Simulation summary

DFT-r2SCAN predicts that Sm2RhGe2 (C2/m) has a formation energy per atom of -1.0 eV atom⁻¹. DFT-r2SCAN gives Al$_2$Se$_3$ (Cc) a shear modulus of 23.3 GPa and a Young's modulus (Y) of 57 GPa. PBEsol+DMFT at 600 K, paramagnetic gives Rb$_2$MnF$_5$ (P4/mmm) a largest equal-time local moment along one axis in DMFT of 3.96 μB and a largest long-lived local moment along one axis in paramagnetic DMFT of 3.91 μB. DFT-r2SCAN gives Fe$_6$AlGe (P4/mmm) a bulk modulus K of 159 GPa. Measurements on FeSiO3 (ferrosilite (orthorhombic pyroxene), Pbca) find a density of 4.002 g/cm³ (single crystal, 298 K). DFT-HSE06 gives FeSiO$_3$ (C2/c) a theoretical E$_g$ (direct) of 3.26 eV, a density ρ of 3.88 g/cm³ and a signed distance to the hull of all other phases (positive above) of 10 meV per atom. DFT-r2SCAN gives ErCr$_4$Al$_8$ (I4/mmm) a bulk modulus K of 99 GPa. In experiments on InP (F-43m), the volume is 25.03 Å³/atom (diffraction). DFT-HSE06 gives zinc-blende InP (F-43m) a mean atomic volume of 26 A^3/atom. diffusion Monte Carlo on cohesion (with LDA's fixed nodes) gives LiCaP (Pnma) an E$_{coh}$ (DMC) of 3.45 eV atom⁻¹. DFT-r2SCAN predicts that the Th$_2$B$_2$C$_3$ (111) surface (C2/m) has an E$_{surf}$ of 1.4 J/m2. DFT-r2SCAN predicts that Sr$_2$Pd$_3$ (Cmce) has a mean atomic volume of 23 A^3/atom. DFT-r2SCAN predicts that L12 Mn3Sb (Pm-3m) has a largest local moment of 4.00 μB, a spontaneous magnetization of 0.57 T, a magnitude of the spin polarisation of the Fermi-level density of states of 49 % and an energy of the lowest non-ferromagnetic order relative to the ferromagnetic state of -119 meV per magnetic atom. r2SCAN+rVV10 predicts that Ba$_2$ZnP$_2$ (Ibam) has a shear modulus of 23 GPa and a Young's modulus (Y) of 59 GPa. a calculation of the electrons' pair interaction (RPA screening on LDA's bands) gives Y3Pd (Pnma) a Coulomb parameter μ of 0.43. Measurements on ZrNI (Pmmn) find a density of 5.31 g/cm³ (FeOCl type, X-ray density, X-ray powder diffraction). r2SCAN+rVV10 gives alpha-ZrNI (Pmmn) a density ρ of 5.30 g/cm³, a signed distance to the hull of all other phases (positive above) of -130 meV per atom and a cohesive energy E$_c$ of 5.74 eV atom⁻¹. DFT-r2SCAN predicts that Y$_4$CoTe (R3m) has a density ρ of 5.54 g/cm³, a signed distance to the hull of all other phases (positive above) of 83 meV per atom, a cohesive energy E$_c$ of 4.41 eV atom⁻¹ and a density of states at the Fermi energy of 0.57 per eV per atom. r2SCAN+rVV10 gives SnI$_2$Cl$_2$ (C2/c) a shear modulus of 4 GPa and a Young's modulus (Y) of 10 GPa. DFT-r2SCAN gives La$_3$AlO$_6$ (Cmc2$_1$) a formation energy per atom of -3.6 eV atom⁻¹. r2SCAN+U gives Na3Cu(CO3)(PO4) (P21/m) a bulk modulus K of 69 GPa. DFT-PBEsol predicts that Cr$_5$Si (Cmmm) has a shear modulus of 145 GPa and a Young's modulus (Y) of 368 GPa. DFT-r2SCAN gives Mg$_2$ZnO$_3$ (Immm) a magnetic moment per atom of 0.0 μB per atom. r2SCAN+rVV10 gives SbAsSe$_3$ (Pnma) a density ρ of 5.46 g/cm³, a signed distance to the hull of all other phases (positive above) of 25 meV per atom and a cohesive energy E$_c$ of 2.98 eV atom⁻¹. DD-r2SCANH gives P4S5 (P21/m) a theoretical bandgap energy of 3.7 eV. the RPA on formation and cohesion (on r2SCAN's orbitals) gives CaAuTl (Cmcm) an E$_{coh}$ (RPA) of 2.88 eV atom⁻¹ and a formation energy in the random phase approximation of -0.527 eV atom⁻¹. DFT-r2SCAN gives Cu3PSe4 (I-42m) a magnetic moment per atom of 0.0 μB per atom.